r2SCAN+rVV10 predicts that silver tungsten sulfide (Ag₂WS₄) (I-42m) has a volume per atom of 24.0 Å³ per atom. r²SCAN predicts that zirconium tantalum germanide (ZrTa₃Ge₂) (Fmm2) has a volume per atom of 17.4 Å³ per atom. B3PW91 gives Li2RaGeSe4 (I-42m) (-0.8% biaxial strain in the (001) plane) a volume per atom of 26.9 Å³ per atom. GGA-PBEsol gives Hf₄IrAu intermetallic (P4/mmm) a volume per atom of 19.1 Å³ per atom. r²SCAN predicts that sodium lithium strontium bromide (NaLiSrBr₄) (Cm) has a volume per atom of 31.5 Å³ per atom. In experiments on unstrained As2Se3 (C2/m), the volume is 23.13 Å³/atom (diffraction). HSE06+D3(BJ) predicts that As₂Se₃ (C2/m) (-0.5% uniaxial strain along [010]) has a volume per atom of 22.3 Å³ per atom. HSE06 gives CdHg3Sn4Se4 (P3m1) a volume per atom of 28.5 Å³ per atom. Experimentally, SSc (Fm-3m) has a volume of 17.23 Å³/atom (diffraction). HSEsol predicts that rocksalt SSc (Fm-3m) has a volume per atom of 17.0 Å³ per atom. HISS predicts that TaRuAu intermetallic (I4mm) has a volume per atom of 16.1 Å³ per atom. HSE06 predicts that Ir3PtSn8 (Pm-3m) has a volume per atom of 21.5 Å³ per atom. HSEsol predicts that Po₂SSeZn₄ (I-4) (+3% uniaxial strain along [110]) has a volume per atom of 25.6 Å³ per atom. MS-PBEl predicts that mercury phosphide (HgP₂) (Pna2₁) has a volume per atom of 23.2 Å³ per atom. PET-MAD-S 1.6 (machine-learned potential) gives B₂C₂Mg (Pnnm) (at 10 GPa) a volume per atom of 8.6 Å³ per atom. r²SCAN gives MgSbS2Cl (C2/m) a volume per atom of 22.9 Å³ per atom. GGA-PBEsol predicts that ScAl2Si2 (P-3m1) has a volume per atom of 18.1 Å³ per atom. GGA-PBEsol gives In3AlS6 (R3) a volume per atom of 20.6 Å³ per atom. GGA-PBEsol predicts that yttrium molybdenum nitride (YMoN₃) (Cmcm) has a volume per atom of 13.2 Å³ per atom. LDA gives BaZnGa₂Al intermetallic (I-4m2) a volume per atom of 20.9 Å³ per atom. r²SCAN gives Ti2PdAg (P4/mmm) a volume per atom of 16.0 Å³ per atom. As measured, unstrained MgTe (P63mc) has a volume of 32.42 Å³/atom (diffraction). r²SCAN gives B8 MgTe (+3% biaxial strain in the (11-20) plane) a volume per atom of 27.4 Å³ per atom. r²SCAN gives niobium tungsten carbide (Nb₅WC₃) (P3m1) a volume per atom of 13.8 Å³ per atom. GGA-PBEsol predicts that AlGa3P2Sb2 (C2) (-1% biaxial strain in the (100) plane) has a volume per atom of 23.8 Å³ per atom. Experimentally, unstrained YSi2 (P6/mmm) has a volume of 17.53 Å³/atom (diffraction). PET-OMat-S (machine-learned potential) predicts that ThSi2-type YSi2 (I41/amd) (+1.5% biaxial strain in the (110) plane) has a volume per atom of 19.7 Å³ per atom. PET-OMAD-S+D3(BJ) (machine-learned potential) predicts that 1T-HfS₂ (P-3m1) (at 8 GPa) has a volume per atom of 18.0 Å³ per atom.